[optB86b-vdW+U] LaMnSbO6 [P312, no. 149], (10-10) in-plane biaxial strain of -3%, no out-of-plane cell relaxation: largest spin moment on one atom = 2.950 μB
[HISS] CaTe [P63/mmc]: volume = 32.9 Å³/atom [expt.: CaTe (Fm-3m): volume 31.93 Å³/atom (diffraction)]
[vdW-DF-cx] Au2CuSn [R3m], -1.5% biaxial strain in the (10-10) plane: volume = 18.9 Å³/atom
[PBEsol] Ga2Te5 [I4/m, no. 87], uniaxial strain ∥ [001]: +2.4%, transverse dimensions constant (remark: without LO-TO splitting): highest zone-center phonon = 222 cm-1